Computed values

In the lab, CaMg2N2 (P-3m1) shows a band gap of 3.2 eV (trigonal P-3m1, powder, 300 K, diffuse reflectance). With HSE06, we obtain for trigonal CaMg2N2 (P-3m1) a calculated band gap of 3.28 eV. With GFN1-xTB (tight binding), we obtain for ZB GaAs (+3% axial strain along [001] at fixed cross-section) an energy relative to the unstrained cell of 5.508 meV/atom and a uniaxial stress, positive in tension of 2.412 GPa.